| Compound | Symmetry | System | Theory | Remark | Computed band gap [eV] | observed |
|---|---|---|---|---|---|---|
| Fr₂AgTaS₄ | Fddd, no. 70 | - | HSEsol | - | 3.45 | - |
| NaCaBe₂F₇ | Pna2₁, no. 33 | - | r2SCAN0 | - | 11.09 | - |
| Sr2CaTeO6 | Fm-3m | - | r2SCANh | - | 5.33 | Sr2CaTeO6 (monoclinic double perovskite, P21/c): band gap 3.75 eV (ceramic, UV-vis diffuse reflectance) |
| GePH₆Cl | R3m, no. 160 | - | r2SCAN+D4 | - | 5.15 | - |
| CsReF₄ | I4/mcm, no. 140 | - | r2SCAN+rVV10 | - | 1.99 | - |
| Ba₉Dy₄Ga₂O₁₈ | P-3, no. 147 | - | hybrid DFT (HSE06) | 4f levels left out | 4.96 | - |
| CoO(OH) | P3m1, no. 156 | - | r2SCAN+rVV10 | - | 1.76 | - |
| NbI₅ | P6₃/mmc, no. 194 | - | hybrid DFT (HSE06) | - | 1.78 | NbI5 (phase not stated): band gap 1.0 eV |
| HgPtO₂ | I4₁/a, no. 88 | treated as non-magnetic | r2SCAN+D4 | - | 0.76 | - |
| Ag3SbTe3 | R3c | - | r2SCAN+rVV10 | - | 0.62 | - |
| NiCrO₃ | R-3, no. 148 | - | DFT (r2SCAN) | - | 0.21 | - |
| FrIF | I4/mmm, no. 139 | - | hybrid DFT (HSE06) | - | 2.79 | - |